First-principles data

| Compound | Symmetry | System | experimental value | Theory | Remark | Volume [Å³ per atom] |
|---|---|---|---|---|---|---|
| MgTiPdIn | P4mm | - | - | r²SCAN | - | 18.2 |
| SrSnS2 | P21/m | - | - | GGA-PBEsol | - | 25.6 |
| CsRbNiO2 | Cmcm | - | - | LDA | - | 22.5 |
| TiNi2 | Fd-3m | - | - | WC | - | 12.1 |
| ilmenite-type CuVO3 | R-3 | - | - | HSE | - | 10.2 |
| LiAg3HfSe4 | P-43m | - | - | r²SCAN | - | 26.4 |
| AlSiP | P3m1 | - | - | r²SCAN | - | 20.5 |
| KVBr6 | C2/m | - | - | PET-OMat-S (machine-learned potential) | - | 36.7 |
| KBa2ReO6 | Fm-3m | - | - | SCAN | - | 16.0 |
| NbRu3B | Pm-3m | - | - | MS2 | - | 13.2 |
| FrPbF3 | Pm-3m | - | - | PET-MAD-S 1.6+D3(BJ) (machine-learned potential) | - | 22.6 |
| KAgBiCl6 | C2 | - | - | PET-MAD-S 1.6 (machine-learned potential) | - | 31.2 |
| tantalum(V) oxide | Pbam | - | Ta2O5 (Pmmm): volume = 12.73 Å³/atom (diffraction) | SevenNet-0+D3(BJ) (machine-learned potential) | doubtful: it relaxed to a cell whose proportions differ from the given one's by over 8% | 16.7 |
| NbPd6Sn | P4/mmm | - | - | r2SCAN+SOC | - | 15.7 |
| Cu2ZnCdV2O8 | C2/m | - | - | PET-OMat-S (machine-learned potential) | - | 12.3 |
| ordered Ti0.75Zr0.25 | P-6m2 | - | - | r²SCAN | - | 18.8 |
| NaCl-type gallium mononitride | - | - | GaN (P63mc): volume = 11.52 Å³/atom (diffraction) | MACE-MPA-0 (machine-learned potential) | - | 9.7 |
| Ta2Zr2GeSi | P4mm | - | - | HSE | - | 17.8 |
| TaSi2C3 | I-4m2 | - | - | SevenNet-l3i5 (machine-learned potential) | - | 11.6 |
| copper dialuminide | Cmcm | - | CuAl2 (I4/mcm): volume = 14.96 Å³/atom (diffraction) | HSE12s | - | 14.8 |
| WCuNi2 | I-4m2 | - | - | EAM (force field) | doubtful: it relaxed to a cell whose proportions differ from the given one's by over 8% | 12.1 |
| In2Ga2AlAs5 | I-4m2 | (001) in-plane biaxial strain of +0.8% | - | r2SCANh+SOC | - | 25.0 |
| MgScIrSn | F-43m | - | - | MACE-MPA-0 (machine-learned potential) | - | 17.9 |
| orthorhombic Ag3Sn | - | - | volume = 18.49 Å³/atom (diffraction) | MS-B86bl | - | 18.6 |
| Al2BP3 | P3m1 | at 3 GPa | - | PET-OMat-S (machine-learned potential) | - | 17.3 |
| CdMg3SeTe3 | R3m | P = 2 GPa | - | PET-OMAD-S (machine-learned potential) | - | 30.4 |
| MgAg2GeS4 | P-42m | - | - | AM05 | - | 22.3 |
| IrO2 | P42/mnm | -2% uniaxial strain along [100] | unstrained IrO2 (P42/mnm): volume = 10.68 Å³/atom (diffraction) | OFR2 | - | 10.7 |
| Al3PAs2 | P3m1 | - | - | r²SCAN | - | 22.0 |
| CsK3AuCl3 | Pm-3m | (111) in-plane biaxial strain of +1.5% | - | GGA-PBEsol | - | 35.7 |
| Y2C3N6 | C2/m | - | - | HISS | - | 12.6 |
| Sn4PbGeSi2 | Cm | +3% biaxial strain in the (001) plane | - | BEEF-vdW | - | 32.8 |